crystal & space group & case & method & remark & result & lab value \\
\hline
RhCuAl$_4$ & #65 & at p = 5 GPa & r²SCAN & - & mean atomic volume 16 Å^3/atom & - \\
Nb$_5$Se$_4$ & #87 & - & r²SCAN & - & E$_{form}$ -0.8 eV atom⁻¹ & - \\
Ti2Cl3I3 & Amm2 & - & DFT-LDA & doubtful & electronic DOS in a window of about ±0.2 eV centered on the Fermi energy 0.612 states/eV per atom; electron spin polarization in an energy window around E$_F$ 23.25 % & - \\
Ga6AlAs7 & R3m & +3% uniaxial strain along [1-100] & DFT-LDA & - & calculated VBM–CBM gap 0.3 eV & - \\
HfTa$_2$C$_3$ & #139 & - & LDA (VWN) & - & electronic DOS in a window of about ±0.2 eV centered on the Fermi energy 0.289 states/eV per atom & - \\
HfTa$_2$C$_2$Si & #164 & - & GGA-PBEsol & - & mean atomic volume 13 Å^3/atom & - \\
Bi4Sn & I4/mmm & - & GGA-PBE & - & E$_{form}$ 0.1 eV atom⁻¹ & - \\
Y3Pt2Ga9 & Immm & -0.5% biaxial strain in the (100) plane & GGA-PBE & - & mean atomic volume 19 Å^3/atom & - \\
Li$_2$PdH$_4$ & #139 & ε$_{biax}$ = +1.5% in the (001) plane & GGA-PBE & - & static relative permittivity 10 & - \\
bismuth telluride iodide & - & two-dimensional crystal & PBE+rVV10L & doubtful & CBM depth below vacuum 4.4 eV & - \\
rocksalt hafnium mononitride & #225 & - & GGA-PBE & without LO-TO splitting & highest-frequency Γ mode without LO–TO splitting 486 cm⁻¹ & - \\
InGa2Al3N6 & Cm & +3% uniaxial strain along [100] & GGA-PBEsol & - & lattice parameter along the a axis 5.716 Å; cell parameter along the b axis 9.516 Å; cell parameter along the c axis 5.139 Å; density 4.982 g/cm³; average nearest-neighbor distance ⟨d$_{NN}$⟩ 1.928 Å; shortest center-to-vertex distance in the Ga coordination polyhedron 1.960 Å & - \\
ditantalum nitride & #164 & - & GGA-PBE & - & mean atomic volume 14 Å^3/atom & - \\
B1 magnesia & - & ε$_{biax}$ = +3% in the (001) plane & r²SCAN & - & mean atomic volume 10 Å^3/atom & unstrained MgO (Fm-3m): volume = 9.33 Å³/atom (diffraction) \\
Y2TaNbO8 & C222 & at 6 GPa & CHGNet 0.3.0 (machine-learned potential) & - & mean atomic volume 15 Å^3/atom & - \\
GeBi$_2$Ga$_2$Te$_7$ & #164 & - & rev-vdW-DF2 & - & E$_{form}$ -0.2 eV atom⁻¹ & - \\
hafnium orthosilicate & #115 & - & GGA-PBE & - & mean atomic volume 10 Å^3/atom & HfSiO4 (I41/amd): volume = 10.73 Å³/atom (diffraction) \\
HfSiC$_2$ & #156 & - & DFT-LDA & doubtful: it includes the strain energy of another functional's geometry & E$_{form}$ -0.1 eV atom⁻¹ & - \\
Fe3Co3Pt2 & Pmmm & +2.25% uniaxial strain along [100] & DFT-LDA & - & magnetic moment 1.6 Bohr magnetons per atom & - \\
GeCo & #221 & collinear AFM, moments changing sign from one (001) plane to the next & DFT-LDA & doubtful: it includes the strain energy of another functional's geometry & E − E(FM start) 24.87 meV per Co atom & - \\
Ti$_3$SiO$_8$ & #65 & - & revPBE & - & calculated VBM–CBM gap 1.6 eV & - \\
MnPd$_2$Sb & #221 & - & GGA-PBEsol & - & magnetic moment 1.1 Bohr magnetons per atom & MnPd2Sb (phase not stated): saturation moment per atom = 1.1 μB \\
SrCd$_2$As$_2$ & #164 & - & GGA-PBEsol & - & density 6.109 g/cm³; average nearest-neighbor distance ⟨d$_{NN}$⟩ 2.798 Å; lattice parameter along the a axis 4.443 Å; cell parameter along the c axis 7.349 Å; average distance from the Sr site to its 6 nearest neighbors 3.151 Å & a = 4.46, c = 7.42 Å \\
Ti5NbC3N3 & Cm & -1.6% uniaxial strain along [100] & GGA-PBEsol & - & electronic DOS in a window of about ±0.4 eV centered on the Fermi energy 0.328 states/eV per atom; ΔE vs. the undeformed cell 3.764 meV atom⁻¹; longitudinal stress in uniaxial tension (+) or compression (−) -7.365 GPa & - \\
titanium(IV) sulfide & #186 & - & rev-vdW-DF2 & - & electronic DOS in a window of about ±0.2 eV centered on the Fermi energy 0.144 states/eV per atom & - \\
wurtzite cadmium telluride & - & ε$_{biax}$ = -2% in the (0001) plane & Stillinger-Weber (force field) & - & ΔE vs. the undeformed cell 5.102 meV atom⁻¹; mean biaxial stress (tension positive) -1.215 GPa & - \\
Na3CoO3 & I-43m & - & SevenNet-l3i5 (machine-learned potential) & - & mean atomic volume 16 Å^3/atom & Na3CoO3 (P-1): volume = 13.78 Å³/atom (diffraction) \\
ordered Sn$_{0.0625}$Si$_{0.25}$Ge$_{0.6875}$ & #6 & ε$_{biax}$ = +2% in the (010) plane & GGA-PBE & - & mean atomic volume 25 Å^3/atom & - \\
FeCu & #123 & - & EAM (force field) & doubtful: it relaxed to a cell whose proportions differ from the given one's by over 8% & isotropic shear modulus μ (Hill approximation) 34.26 GPa; Hill-averaged Young's modulus 94.12 GPa; elastic stiffness c11 210.6 GPa; elastic stiffness c12 54.14 GPa; elastic stiffness c13 117.9 GPa; elastic stiffness c33 126.1 GPa & - \\
GaAlBP$_3$ & #20 & - & PW91 & - & calculated VBM–CBM gap 1.3 eV & - \\
Pt$_2$Cu$_2$Al & #139 & - & SevenNet-l3i5 (machine-learned potential) & doubtful: it relaxed to a cell whose proportions differ from the given one's by over 8% & E$_{form}$ -0.6 eV atom⁻¹ & - \\
c-boron nitride & - & - & DFT-LDA & - & calculated VBM–CBM gap 4.3 eV & band gap = 6.4 eV (zincblende, 300 K) \\